DFT results

Within r2SCAN, Pd₂SnPo [P6̄m2] is found to have a volume per atom of 22.0 Å³ per atom.

MgAg₂ [I4/mmm] was studied in r2SCAN, where its volume per atom equals 17.7 Å³ per atom.

Within r2SCAN+rVV10, Li₃HgSe [P4/nmm] is found to have a volume per atom of 18.2 Å³ per atom.

Within r2SCAN+rVV10, TiNF [Pbcm] is found to have a volume per atom of 10.3 Å³ per atom.

Within r2SCAN, Zn₁₄I₂O₂₁ [P3̄] is found to have a volume per atom of 10.7 Å³ per atom.

calcium copper titanium oxide (CaCu₃Ti₄O₁₂) [Im3̄] was studied in r2SCAN+U, where its volume per atom equals 10.1 Å³ per atom. Experimentally, it has a volume of 10.15 Å³/atom (diffraction).

Within r2SCAN, CsZnSb [P6₃/mmc] is found to have a volume per atom of 36.6 Å³ per atom.

Within r2SCAN, rock-salt indium mononitride [Fm3̄m] is found to have a volume per atom of 12.6 Å³ per atom. As measured, InN (P63mc) has a volume of 15.39 Å³/atom (diffraction).

Within r2SCAN, perovskite KMgF3 [Pm-3m] is found to have a volume per atom of 12.6 Å³ per atom. As measured, it has a volume of 12.70 Å³/atom (diffraction).

PdGeS₃ [C2/m] was studied in rev-vdW-DF2, where its volume per atom equals 21.5 Å³ per atom.

Within r2SCAN, ZnAlCl4 [P-3] is found to have a volume per atom of 28.0 Å³ per atom.

Within r2SCAN, TiBeB [Imma] is found to have a volume per atom of 9.9 Å³ per atom.

Within r2SCAN+rVV10, CaIn₂Te₄ [I422] is found to have a volume per atom of 33.7 Å³ per atom.

Y₃CuO₆ [P1̄] was studied in r2SCANh, where its volume per atom equals 12.8 Å³ per atom.

Within r2SCAN, Bi₂MgGeTe₅ [P3m1] is found to have a volume per atom of 32.2 Å³ per atom.

Within PBE, SrAgP [P6₃/mmc] is found to have a volume per atom of 23.7 Å³ per atom. Measurements on it find a volume of 23.09 Å³/atom (diffraction).

Within r2SCAN+rVV10, LuBi2O4Br [P4/mmm] is found to have a volume per atom of 16.8 Å³ per atom. Experiment gives it a volume of 16.82 Å³/atom (diffraction).

Within HSE06+D3, Cd₂SeBr₂ [P3m1] is found to have a volume per atom of 27.9 Å³ per atom.

Within r2SCAN+rVV10, lead chloroiodide (PbICl) [P6̄2m] is found to have a volume per atom of 29.6 Å³ per atom.

Within r2SCAN, Ba₄Sb₂O [I4mm] is found to have a volume per atom of 36.7 Å³ per atom. As measured, Ba4Sb2O (I4/mmm) has a volume of 33.55 Å³/atom (diffraction).

Within vdW-DF-cx, CuGaI₄ [Pban] is found to have a volume per atom of 34.2 Å³ per atom. Experiment gives CuGaI4 (I-4) a volume of 35.91 Å³/atom (diffraction).

Within r2SCAN, Mg₂Ir₃Al₂ [I4/mmm] is found to have a volume per atom of 14.8 Å³ per atom.

Within r2SCAN, Mo2ReSiC [Cmcm] is found to have a volume per atom of 12.9 Å³ per atom.

LaZn₂Ga₂ [I4/mmm] was studied in r2SCAN, where its volume per atom equals 19.5 Å³ per atom.

Within r2SCAN, SnNbSe₂ [P6̄m2] is found to have a volume per atom of 23.8 Å³ per atom.

Na₄HgSb₂ [R3̄m] was studied in r2SCAN+rVV10, where its volume per atom equals 33.0 Å³ per atom.

Within r2SCAN, potassium peroxodicarbonate (KCO₃) [P1̄] is found to have a volume per atom of 15.6 Å³ per atom. As measured, KCO3 (P21/c) has a volume of 15.33 Å³/atom (diffraction).

Within r2SCAN+U, NiGe₃F₆ [P3m1] is found to have a volume per atom of 21.0 Å³ per atom.

LiMgTcSi [P4/nmm] was studied in r2SCAN, where its volume per atom equals 14.3 Å³ per atom.

Within r2SCAN, L11 PdAg is found to have a volume per atom of 16.0 Å³ per atom.

Within r2SCAN, AcGaO3 [R-3c] is found to have a volume per atom of 12.3 Å³ per atom.

Ba2TaSbO6 [R3] was studied in r2SCAN, where its volume per atom equals 16.2 Å³ per atom.